Calculated properties

At the HSE06 level, rhombohedral In1 N2 Sc1 (R-3m, #166) (biaxially strained by +3% in the (10-10) plane) shows a calculated E_g of 2.8 eV.
According to LDA, rock-salt HfC (Fm-3m) has a D_calc of 13.18 g cm⁻³, an avg. NN distance r_NN of 2.289 Å, a lattice parameter a of 4.579 Å and a ⟨d⟩ from the Hf site to its 6 NNs of 2.289 Å. Experimentally, HfC (Fm-3m) has a density of 12.6 g/cm³ (theoretical density) and a = 4.64 Å (powder, X-ray diffraction).
At the PBEsol level, TiWTe8 (P422) (remark: doubtful: it includes the strain energy of another functional's geometry) shows a formation energy from the elements of -0.2 eV per atom.
According to PET-MAD-S 1.6 (machine-learned potential), monoclinic NaOH (biaxially strained by +2% in the (001) plane) (remark: doubtful: it relaxed to a cell whose proportions differ from the given one's by over 8%) has an average volume per atom of 10 Å³ per atom. Experiment gives unstrained NaOH (P21/m) a volume of 10.98 Å³/atom (diffraction).
At the PBE+U level, orthorhombic Cr2 O9 S2 (Fdd2, #43) shows a lattice parameter a of 7.114 Å, a unit cell dimension b of 28.26 Å and a c lattice constant of 7.075 Å.
According to EAM (force field), tetragonal Cu6 Ni1 Pt1 (P4/mmm, #123) (biaxially strained by +4.5% in the (001) plane) has an E_strained − E_unstrained of 15.53 meV atom⁻¹ and an average in-plane stress (tensile positive) of 3.865 GPa.
According to SevenNet-0 (machine-learned potential), monoclinic Ge1 Hf2 O8 Ti1 (Cm, #8) (biaxially strained by +1% in the (001) plane) has an average volume per atom of 13 Å³ per atom.
According to r²SCAN, Nb2CP (P3m1) has a calculated E_g of 0.0 eV.
At the PBEsol level, rhombohedral Hg1 Mg1 S2 (R3m, #160) shows an average volume per atom of 24 Å³ per atom.
At the PBEsol level, VGaP (P-62m) shows a formation energy from the elements of -0.3 eV per atom.
According to MACE-MPA-0 (machine-learned potential), cubic Al4 Mg1 S8 Zn1 (F-43m, #216) has a Voigt–Reuss–Hill shear modulus of 40.43 GPa, an E_VRH of 105.6 GPa, a second-order elastic constant C11 of 122.4 GPa, a second-order elastic constant C12 of 74.57 GPa, a second-order elastic constant C44 of 57.44 GPa and a VRH Poisson's ratio of 0.306.
According to GFN1-xTB (tight binding), wurtzite SiC (biaxially strained by -2% in the (11-20) plane) (remark: without LO-TO splitting) has a highest phonon wavenumber at q = 0 (without LO–TO splitting) of 760 cm⁻¹. Experimentally, unstrained SiC (3C (zinc blende), F-43m) has a highest zone-centre phonon of 797.5 cm⁻¹ (292 K, FTIR reflectance).